DFT results

crystal	symmetry	system	method	remark	result	experiment
LiOH	P4/nmm	+1.5% [100] uniaxial strain	HSE06@PBE	-	computed electronic band gap 6.11 eV	-
Fe3Ni3Si2	Pmmm	+2% biaxial strain in the (100) plane	DFT (r2SCAN)	-	mean density of states in a window of roughly ±0.2 eV centred on EF 0.613 states/eV per atom; spin polarisation in the vicinity of the Fermi level -23.87 %; largest on-site spin moment 2.576 μB	-
Nb₄HfN₅	I4/mmm	-	DFT-PBE	-	lattice parameter a 3.123 Å; c-axis length 22.61 Å; crystallographic density Dx 9.340 g cm⁻³; average nearest-neighbor distance 2.205 Å; shortest Nb–neighbor distance in the first coordination shell 2.208 Å; longest center-to-vertex distance in the Nb coordination polyhedron 2.418 Å	-
Au	Fm3̄m	-	DFT-PBE	-	C44 27.89 GPa	C44 = 41.5 GPa (fcc, single crystal, 298 K)
Mo3S4Te2	-	sheet, -1.6% uniaxial strain along a shortest lattice vector	DFT-PBE	doubtful	VBM depth below vacuum 4.78 eV	-
wurtzite BP	-	-	PET-OMat-S (machine-learned potential)	-	cell volume per atom 11.8 A^3/atom	BP (F-43m): volume = 11.68 Å³/atom (diffraction)
AlGaNP	P3m1	-1% equibiaxial strain in (0001)	PET-OMat-S+D3(BJ) (machine-learned potential)	-	minimum optical phonon frequency ω_min at the Γ point (imaginary modes negative) 61.04 cm⁻¹	-
theta-Ga₂Cu	P4/mmm	+1% [110] uniaxial strain	CHGNet 0.3.0 (machine-learned potential)	-	elastic strain energy 0.154 meV atom⁻¹; uniaxial stress (+ tensile, − compressive) 0.293 GPa	-